DFT-PBEsol run on PbGeSi4N8 in I-4 finished: V/N = 11.0 Å3/atom
DFT-PBEsol run on RbLaAu4O8 in I-4, -3.6% biaxial strain in the (001) plane, other dimensions held (remark: doubtful) finished: directionally averaged hole effective mass (harmonic mean) = 3.067 m₀
r2SCAN+D3(BJ) run on orthorhombic PHF2 in P212121, at 3 GPa finished: V/N = 10.6 Å3/atom
DFT-PBEsol run on rhombohedral Mg3Zn2O5 in R-3m, -2% uniaxial strain along [1-100] finished: strain energy = 3.177 meV/atom, uniaxial stress (tension positive) = -5.411 GPa
vdW-DF run on hexagonal MoReTe4 in P-6m2 finished: near-Fermi-level density of states (DOS, window half-width ≈ 0.2 eV) = 0.635 states/eV per atom
DFT-PBE run on cubic Cd3GaN in Pm-3m finished: density = 6.941 g/cm^3, ⟨dNN⟩ = 2.519 Å, a-axis lattice constant = 4.653 Å, mean Cd-site bond distance (CN = 2) = 2.326 Å
DFT-PBE run on W2TeSe3, sheet finished: directionally averaged hole effective mass (harmonic mean) = 0.462 m₀
DFT-PBEsol run on tetragonal CaNi2As2 in I4/mmm finished: heat of formation = -0.71 eV atom⁻¹
mBJ run on 2H-CuGaO2 in P63/mmc finished: calculated energy band gap = 1.15 eV [lab value: CuGaO2 (phase not stated): optical gap = 3.6 eV (direct absorption edge, at F and L points)]
MACE-MPA-0 (machine-learned potential) run on hexagonal TaN (tantalum mononitride) in P63/mmc finished: heat of formation = -1.00 eV atom⁻¹ [lab value: TaN (phase not stated): formation enthalpy = -252.3 kJ/mol (298 K)]
DFT (r2SCAN) run on trigonal LiPdGaH6 in P-31c finished: density = 4.169 g/cm^3, ⟨dNN⟩ = 1.779 Å, a-axis lattice constant = 4.617 Å, c-axis length = 8.163 Å, mean H-site bond distance (CN = 3) = 1.861 Å
DFT (r2SCAN) run on tetragonal MoP (molybdenum phosphide) in I41md finished: near-Fermi-level density of states (DOS, window half-width ≈ 0.2 eV) = 0.563 states/eV per atom, average electron speed at the Fermi level = 4.219 10⁵ m/s
DFT-PBEsol run on rhombohedral GaAl2InO6 in R3, +2.25% shear strain between [1-100] and [0001] finished: strain energy = 1.416 meV/atom, shearing stress = 2.041 GPa
DFT-PBEsol run on trigonal Ti2HfCN2 in P3m1, +2.4% biaxial strain in the (0001) plane finished: a-axis lattice constant = 3.156 Å, c-axis length = 7.376 Å, density = 8.200 g/cm^3, ⟨dNN⟩ = 2.178 Å, shortest C–X distance (X in the first shell) = 2.188 Å, first-shell C bond distance (max.) = 2.234 Å
DFT (r2SCAN) run on tetragonal BaSrGe2O6 in P4/mmm finished: V/N = 11.5 Å3/atom
DFT (r2SCAN) run on GaSc3O6 in R3 finished: a-axis lattice constant = 5.262 Å, c-axis length = 14.06 Å, density = 4.439 g/cm^3, ⟨dNN⟩ = 2.016 Å
DFT-PBEsol run on cubic PbO (lead monoxide) in Fm-3m finished: density = 10.68 g/cm^3, ⟨dNN⟩ = 2.589 Å, a-axis lattice constant = 5.178 Å, mean Pb-site bond distance (CN = 6) = 2.589 Å [lab value: PbO (litharge (tetragonal), P4/nmm): density = 9.3 g/cm³]
r2SCAN+SOC run on cubic ScRuGe2 in Fm-3m finished: heat of formation = -0.39 eV atom⁻¹
GLLB-SC run on orthorhombic GeSi2O6 in C222 (remark: doubtful) finished: directionally averaged hole effective mass (harmonic mean) = 3.556 m₀
MACE-MPA-0 (machine-learned potential) run on tetragonal Li2ZnOSe in P4/mmm finished: G_Hill = 41.45 GPa, isotropic Young's modulus in the Voigt–Reuss–Hill (VRH) scheme = 103.8 GPa, elastic stiffness constant C11 = 111.8 GPa, elastic stiffness constant C12 = 28.91 GPa, elastic stiffness constant C13 = 55.70 GPa, elastic stiffness constant C33 = 138.7 GPa
PET-MAD-S 1.6 (machine-learned potential) run on rhombohedral GaInAsBi in R3m finished: V/N = 30.1 Å3/atom
PBE0@PBE run on rhombohedral ZnZrO3 (zinc zirconate) in R3c finished: calculated minimum direct band gap = 6.380 eV
MACE-MPA-0 (machine-learned potential) run on In2AlGaO6 in R3 finished: V/N = 11.0 Å3/atom
DFT (r2SCAN) run on tetragonal Li2CdSiS4 in I-4, -1% uniaxial strain along [001] finished: strain energy = 0.184 meV/atom, uniaxial stress (tension positive) = -0.264 GPa
DFT-PBE run on tetragonal HfNbO4 in P-4m2 finished: V/N = 11.0 Å3/atom
DFT (r2SCAN) run on rutile tungsten dioxide finished: V/N = 11.0 Å3/atom [lab value: WO2 (P21/c): volume = 11.09 Å³/atom (diffraction)]
PET-OMat-S (machine-learned potential) run on HfO2 in P42/nmc, -1% biaxial strain in the (001) plane (remark: without LO-TO splitting) finished: highest optical phonon frequency at Γ = 680 cm-1 [lab value: unstrained HfO2 (monoclinic, P21/c): highest zone-centre phonon = 774 cm⁻¹ (highest Raman-active mode, Raman spectroscopy)]
hybrid DFT (HSE06) run on Al4TeSe2S in P3m1 finished: calculated energy band gap = 1.21 eV
DFT (LDA) run on MnTe in P63/mmc, at 16 GPa (remark: doubtful) finished: a-axis lattice constant = 3.875 Å, c-axis length = 4.702 Å, density = 9.913 g/cm^3, ⟨dNN⟩ = 2.439 Å, shortest Mn–X distance (X in the first shell) = 2.351 Å, first-shell Mn bond distance (max.) = 2.527 Å [lab value: MnTe (α, NiAs type, P63/mmc) at ambient pressure: density = 6.14 g/cm³ (from older lattice constants, X-ray lattice constants)]
WC run on tetragonal Pb3Zr2O7 in I4/mmm finished: directionally averaged hole effective mass (harmonic mean) = 0.525 m₀
DFT (LDA) run on monoclinic Mg2Sc2AlGaO8 in Pm, -0.8% uniaxial strain along [100] finished: a-axis lattice constant = 5.569 Å, lattice parameter b = 3.251 Å, c-axis length = 8.458 Å, density = 4.037 g/cm^3, ⟨dNN⟩ = 1.925 Å, shortest Ga–X distance (X in the first shell) = 1.897 Å
DFT-PBE run on rhombohedral Ru4Ge3Sn in R3 finished: heat of formation = -0.18 eV atom⁻¹